First-principles data

trigonal In3Ni2 in P-3m1, #164 was studied in PBEsol, where its formation energy equals -0.21 eV/atom. Experimentally, In3Ni2 (P-3m1) has a formation enthalpy of -104 kJ/mol (at 298 K).
hexagonal Fe3SiU2 in P6_3/mmc, #194 was studied in MACE-MPA-0 (machine-learned potential), where its formation energy equals -0.37 eV/atom.